Computed values

hafnium silicon telluride (P3̄m1) by r2SCAN+D4 => atomic volume 23.2 Å3/atom; vs experimental value: HfSiTe (P4/nmm): volume = 21.84 Å³/atom (diffraction)
Y₇CaSi₈Te₂₄ (R3) by r2SCAN+rVV10 => atomic volume 32.8 Å3/atom